Calculated properties

* TlGeBrI2 (No. 8): WC (remark: doubtful: it includes the strain energy of another functional's geometry) enthalpy of formation -0.62 eV atom⁻¹
* B2 TlBr: r2SCAN theoretical smallest direct gap 2.332 eV; vs observed: smallest direct gap 3.05 eV (optical)
* GaP (No. 166), +2% biaxial strain in the (11-20) plane: PET-OMAD-S (machine-learned potential) atomic volume 20.7 Å3/atom; vs observed: unstrained GaP (F-43m): volume 20.24 Å³/atom (diffraction)
* hcp Co (No. 194), started as hcp: MEAM (force field) atomic volume 11.1 Å3/atom; vs observed: volume 11.08 Å³/atom (diffraction)